{"formula": "TiCoGeSi", "sg": "Pmn21", "case": "(100) surface, 5.7 Å film", "xc": "v2-sregTM", "density of states within about 0.2 eV of the Fermi level [states/eV per atom]": 0.749}
{"formula": "In4SbSe3", "sg": "I4/mmm, tetragonal", "case": "neutral selenium monovacancy (V_Se) (site 1 of 2), supercell size: 32 atoms", "xc": "WC", "density of states within about 0.4 eV of the Fermi level [states/eV per atom]": 0.312}
{"formula": "Cu2In2Sb", "sg": "C2/m, monoclinic", "case": "(010) face, slab thickness = 11.5 Å", "xc": "BEEF-vdW", "remark": "doubtful: it includes the strain energy of another functional's geometry", "surface energy [J/m2]": 0.64}
{"formula": "Ba2Fe2O9SnSr", "sg": "P-3m1, trigonal", "xc": "rMS-RPBEl", "remark": "doubtful: it includes the strain energy of another functional's geometry", "energy of mixing from Sr3Fe2SnO9 and Ba3Fe2SnO9 in the P-3m1 structure [meV/atom]": 0.664}
{"formula": "Au2BiCu2Sn", "sg": "I4mm, tetragonal", "case": "zinc-for-gold substitution (Zn_Au) (next to 1 Au, 4 Bi, 4 Cu and 1 Sn), 1-in-10 replacement", "xc": "PET-OMat-S (machine-learned potential)", "substitution energy [eV]": 0.20}
{"formula": "AsGaS2Y4", "sg": "P2/m, monoclinic", "xc": "mBEEF", "density of states within about 0.4 eV of the Fermi level [states/eV per atom]": 0.279}
{"formula": "Al5Mn2Sc", "sg": "I4/mmm, tetragonal", "case": "(100) face, slab thickness = 5.9 Å", "xc": "DFT (PBEsol)", "remark": "doubtful", "spin polarisation near the Fermi level [%]": -14.83}
{"formula": "hexagonal delafossite CuO2Sc", "xc": "hybrid DFT (HSE06)", "lattice constant a [Å]": 3.223, "lattice constant c [Å]": 11.37, "measured": "a = 3.215, c = 11.386 Å (290 K, diffraction)"}
{"formula": "IrSn4", "sg": "P4/nbm, tetragonal", "xc": "DFT (PBEsol)", "volume [Å³/atom]": 22.7, "measured": "IrSn4 (I41/acd): volume = 22.66 Å³/atom (diffraction)"}
{"formula": "Ni3O6Pt", "sg": "R3, rhombohedral", "case": "neutral copper interstitial (Cu_i), supercell size: 40 atoms", "xc": "DFT (r2SCAN)", "remark": "doubtful", "net spin moment of the cell [μB]": 1, "largest spin moment on one atom [μB]": 1.643}
{"formula": "CoSc2Si2", "sg": "P4/mbm, tetragonal", "case": "(100) face, slab thickness = 9.1 Å", "xc": "MACE-MPA-0 (machine-learned potential)", "surface energy [J/m2]": 1.65}
{"formula": "Rh4P4Se3S", "sg": "R3", "xc": "DFT (r2SCAN)", "volume [Å³/atom]": 16.1}
{"formula": "Ag4Ba3Sn2", "sg": "C2/m, monoclinic", "case": "(001) face, slab thickness = 9.3 Å", "xc": "DFT (r2SCAN)", "density of states within about 0.2 eV of the Fermi level [states/eV per atom]": 0.687}
{"formula": "AuCo2Si4", "sg": "R-3m, rhombohedral", "case": "arsenic-for-silicon substitution (As_Si) (10-fold site), 1-in-16 replacement", "xc": "DFT (r2SCAN)", "density of states within about 0.4 eV of the Fermi level [states/eV per atom]": 0.361}
{"formula": "Ti3AsSe3", "sg": "P63/m", "xc": "PET-OMat-S (machine-learned potential)", "volume [Å³/atom]": 22.0}
{"formula": "Cu2MgZnP4O14", "sg": "C2", "xc": "DFT (PBEsol)", "formation energy [eV/atom]": -2.00}
{"formula": "CdS2Zn", "sg": "Pmn21, orthorhombic", "case": "(100) face, slab thickness = 7.9 Å", "xc": "DFT (PBEsol)", "ionization potential [eV]": 6.14}
{"formula": "pyrite-type N2Sn", "case": "(001) face, slab thickness = 5.1 Å", "xc": "HSE12s", "computed smallest direct gap [eV]": 1.733}
{"formula": "Al3CoRu2", "sg": "Fmmm, orthorhombic", "xc": "DFT (PBEsol)", "remark": "doubtful", "density of states within about 0.4 eV of the Fermi level [states/eV per atom]": 0.688}
{"formula": "La5SnTe4", "sg": "I4/m", "xc": "HSE03", "density of states within about 0.2 eV of the Fermi level [states/eV per atom]": 0.488}
{"formula": "Pt", "case": "substitutional silicon (Si_Pt), 1-in-27 replacement", "xc": "r²SCAN+SOC", "remark": "doubtful", "substitution energy [eV]": -1.14}
{"formula": "Br5Cs2MoO", "sg": "I4mm, tetragonal", "case": "(100) face, slab thickness = 15.0 Å", "xc": "HISS", "magnetic moment [μB/atom]": 0.11}
{"formula": "Ba2InSr", "sg": "I-4, tetragonal", "xc": "hybrid DFT (HSE06)", "computed band gap [eV]": 0.00}
{"formula": "BrCl4Na5", "sg": "C2/m, monoclinic", "case": "(010) face, slab thickness = 6.0 Å", "xc": "DFT (r2SCAN)", "computed band gap [eV]": 4.63}